Simulation summary

* GeNbSi₃W [Amm2, no. 38]: PBE cell volume per atom 15 Å³ per atom
* ordered In₀.₅Sc₀.₅N [P3m1, no. 156], P = 6 GPa: PET-OMat-S (machine-learned potential) cell volume per atom 15 Å³ per atom
* C₄GeSi₄Sn [R3m, no. 160]: SevenNet-0 (machine-learned potential) cell volume per atom 13 Å³ per atom
* barium strontium vanadium oxide (Ba₂SrV₂O₇) [I4/mmm, no. 139]: PBE+U cell volume per atom 14 Å³ per atom
* ordered Pd₂Ge₀.₅Sn₀.₅ [P6̄m2, no. 187], P = 7.5 GPa: LAK cell volume per atom 16 Å³ per atom
* intermetallic FeRuNi₂ [Fm3̄m, no. 225]: MACE-MPA-0 (machine-learned potential) (remark: not the ground state) cell volume per atom 12 Å³ per atom
* sodium samarium sulfide (NaSmS₂) [P4/mmm, no. 123], under biaxial strain of -2.4% in the (001) plane: PBE cell volume per atom 22 Å³ per atom
* Ni2MgSn [Fm-3m]: PBEsol cell volume per atom 14 Å³ per atom; vs expt.: volume 14.17 Å³/atom (diffraction)
* ordered Sn₀.₅Ge₀.₅ [P6₃mc, no. 186]: r2SCAN cell volume per atom 29 Å³ per atom
* indium gallium aluminum nitride (In₄GaAl₃N₈) [Cm, no. 8]: SCAN cell volume per atom 13 Å³ per atom
* ordered Cd₁.₅Zn₁.₅P₂ [P4̄3m, no. 215]: PBE cell volume per atom 21 Å³ per atom
* NdCd [Pm-3m], +2% biaxial strain in the (110) plane: SevenNet-l3i5 (machine-learned potential) cell volume per atom 30 Å³ per atom
* hafnium nickel silicide (HfNi₂Si₂) [I4/mmm, no. 139], P = 3 GPa: PBE cell volume per atom 13 Å³ per atom
* gold indium tin antimonide (Au₂In₂SnSb) [Pmm2, no. 25]: r2SCAN cell volume per atom 25 Å³ per atom
* intermetallic Fe₄CoNi₃ [I4/mmm, no. 139], uniaxial [001] strain of +3%: MEAM (force field) cell volume per atom 12 Å³ per atom
* rhombohedral Ni₃S₂: MS2 cell volume per atom 13 Å³ per atom; vs expt.: volume 13.50 Å³/atom (diffraction)
* hafnium tungsten molybdenum nitride (Hf₂WMo₃N₆) [P3m1, no. 156], under biaxial strain of -0.75% in the (0001) plane: r2SCAN cell volume per atom 10 Å³ per atom
* BrN₂ScV₂ [P6̄m2, no. 187]: optB88-vdW cell volume per atom 13 Å³ per atom
* α-LiAlO2 [R-3m]: SevenNet-l3i5 (machine-learned potential) cell volume per atom 8 Å³ per atom; vs expt.: LiAlO2 (P41212): volume 10.52 Å³/atom (diffraction)
* β-LiPb: r2SCAN cell volume per atom 22 Å³ per atom; vs expt.: volume 21.84 Å³/atom (diffraction)
* TcN [Pm-3m]: vdW-DF2 cell volume per atom 12 Å³ per atom
* AlC₄SiTi₆ [P6̄m2, no. 187]: MACE-MPA-0 (machine-learned potential) cell volume per atom 12 Å³ per atom
* BaLa2Cu2O6 [I4/mmm]: PBE cell volume per atom 14 Å³ per atom
* scandium gallium aluminum oxide (ScGaAl₂O₆) [R3, no. 146], R3 configuration, 38% heteroatomic pairs: PBEsol cell volume per atom 10 Å³ per atom